Simulation summary

## monoclinic MnFeO3 in Cc
r2SCAN+U results
density: 5.17 g/cm³
energy above competing phases: 33 meV/atom
experiment: MnFeO3 (bixbyite, Ia-3): density = 5.032 g/cm³ (X-ray)

## Sb2Se2S in Pnma
HSE06 results
computed band gap: 1.57 eV
experiment: Sb2Se2S (alloy, Pnma): band gap = 1.25 eV (nanostructure, optical absorption)